Calculated properties

Task: estimate the HSE06 result for MoC (Cmcm, no. 63) (at 8 GPa).
Answer: lowest ω_opt(Γ) (< 0 if imaginary) 140.0 cm-1

Q: What does PET-OMAD-S (machine-learned potential) give for Hf2SnSb3 (P-4m2, no. 115) (+2.25% biaxial strain in the (100) plane, other dimensions held)?
A: The energy relative to the unstrained structure is 14.43 meV per atom and the average in-plane normal stress (+ tensile, − compressive) is 4.214 GPa.

Q: What does r²SCAN give for wurtzite-derived Zn2SbN3 (Cmc2_1, no. 36)?
A: The average volume per atom is 12.9 A^3/atom.

Q: What does PET-OMAD-S (machine-learned potential) give for ordered Mg0.8Zn0.2O (R-3m, no. 166) (+1.6% biaxial strain in the (0001) plane)?
A: The average volume per atom is 9.7 A^3/atom.

Q: What does r²SCAN give for Ac2AsH2Br (P-3m1, no. 164)?
A: The calculated electronic band gap is 1.86 eV.

Task: estimate the PET-OMat-S (machine-learned potential) result for AgZn2I5 (P1, no. 1) (at 4.5 GPa).
Answer: average volume per atom 30.8 A^3/atom

Q: What does r²SCAN give for ordered AlAs0.25Sb0.75 (Amm2, no. 38)?
A: The crystal density is 4.100 g/cm^3, the mean nearest-neighbor separation is 2.576 Å, the lattice constant a is 4.282 Å, the b lattice parameter is 8.566 Å, the lattice constant c is 12.10 Å and the average of the 4 shortest interatomic distances from the Al site is 2.623 Å.

Q: What does PBEsol give for CdHe2HfF6 (Fm-3m, no. 225)?
A: The calculated electronic band gap is 6.26 eV.

Q: What does r²SCAN give for Sc3GaO (Pmmm) (remark: doubtful)?
A: The electron-phonon coupling strength λ is 0.318 and the electron MFP at room temperature is 5.936 nm.

Task: estimate the HSE06 result for InAl3As2Sb2 (R3m, no. 160).
Answer: average volume per atom 27.5 A^3/atom

Q: What does optB88-vdW give for Bi2Ir (Fm-3m, no. 225)?
A: The N(E) within ~0.2 eV of EF is 0.610 states/eV per atom and the average Fermi velocity is 6.932 10⁵ m/s.

Q: What does G0W0+BSE give for MgC2 (P42/mnm)?
A: The index of refraction n at a wavelength of 589 nm accounting for electron-hole attraction is 2.057.

Task: estimate the HISS result for HfAu2Zn (Fm-3m).
Answer: average volume per atom 17.5 A^3/atom

Task: estimate the MS-PBEl result for CrRh (P4/mmm).
Answer: average volume per atom 12.5 A^3/atom

Task: estimate the rev-vdW-DF2 result for AuCuAl2Se4 (I-4, no. 82) (+2.25% shear strain between [100] and [001]).
Answer: energy relative to the unstrained structure 0.466 meV per atom and shearing stress (τ) 0.451 GPa

Task: estimate the r²SCAN+rVV10 result for Pt5S3Se5Te2 (P3m1).
Answer: calculated electronic band gap 0.00 eV

Task: estimate the HSE06 result for Ta2AlC (R3m, no. 160).
Answer: lowest ω_opt(Γ) (< 0 if imaginary) 140.6 cm-1

Q: What does HSEsol give for Y2Hf2RuIr3 (I4mm, no. 107)?
A: The average volume per atom is 18.0 A^3/atom.

Q: What does LDA give for Mg6ZnAl (Pm-3, no. 200) (remark: doubtful)?
A: The N(E) within ~0.2 eV of EF is 0.310 states/eV per atom.

Task: estimate the SG4 result for rock-salt ZrC (+2% uniaxial strain along [111]).
Answer: N(E) within ~0.2 eV of EF 0.154 states/eV per atom, average Fermi velocity 5.323 10⁵ m/s, energy relative to the unstrained structure 6.013 meV per atom and longitudinal stress in uniaxial tension (+) or compression (−) 7.738 GPa

Q: What does LDA give for Ca2PdPt (Fm-3m, no. 225)?
A: The heat of formation is -0.79 eV atom⁻¹.

Q: What does PET-MAD-S 1.6 (machine-learned potential) give for BC8 Si (+2.4% uniaxial strain along [111]) (remark: metallic, and in good metals electrons carry most of the heat; the lattice part leaves out scattering by electrons, so may be too high)?
A: The average κL at room temperature is 35.59 W m⁻¹ K⁻¹, the κph(300 K) perpendicular to the c axis is 34.15 W m⁻¹ K⁻¹, the c-axis phonon thermal conductivity κph at room temperature is 38.47 W m⁻¹ K⁻¹ and the isotropic average of the lattice thermal conductivity tensor at room temperature in the absence of isotopic disorder is 36.80 W m⁻¹ K⁻¹.
In experiments on unstrained Si (Ia-3), the thermal conductivity is 20 W/(m K) (polycrystal, 300 K, measured total).

Q: What does HSE06 give for Mg3AuAg2 (P4/mmm, no. 123)?
A: The N(E) within ~0.2 eV of EF is 0.267 states/eV per atom.

Task: estimate the r²SCAN result for ThCr2Si2-type SrRh2As2 (+2.4% uniaxial strain along [001]).
Answer: average Poisson strain -0.644 %

Task: estimate the HISS result for CsRbNa2TiTe4 (P2, no. 3).
Answer: calculated electronic band gap 2.32 eV

Q: What does optB88-vdW give for Hf3Ru2Ir (P4/mmm)?
A: The N(E) within ~0.2 eV of EF is 0.523 states/eV per atom.

Task: estimate the SevenNet-0 (machine-learned potential) result for MgV2O6 (C2/m, no. 12).
Answer: average volume per atom 14.0 A^3/atom
Measurements on it find a volume of 11.28 Å³/atom (diffraction).

Q: What does B1WC give for ThOHI (R-3m, no. 166)?
A: The calculated electronic band gap is 3.82 eV.

Task: estimate the PET-OMAD-S+D3(BJ) (machine-learned potential) result for MgLa2SnO6 (R-3, no. 148) (+1.6% uniaxial strain along [0001]).
Answer: average volume per atom 12.9 A^3/atom

Task: estimate the r²SCAN+D3(BJ) result for Hf2ZrS2Se4 (C2/m, no. 12).
Answer: lattice constant a 13.87 Å, b lattice parameter 3.723 Å, lattice constant c 8.847 Å, crystal density 6.249 g/cm^3, mean nearest-neighbor separation 2.613 Å and conventional-cell β 105.6 °

Task: estimate the PBEsol result for LaPdZnSi2 (I-4m2, no. 119) (on the lattice of LaPdZnGe2).
Answer: lowest ω_opt(Γ) (< 0 if imaginary) 79.53 cm-1

Task: estimate the optB88-vdW+SOC result for ZrTi2Se6 (R-3).
Answer: N(E) within ~0.2 eV of EF 0.267 states/eV per atom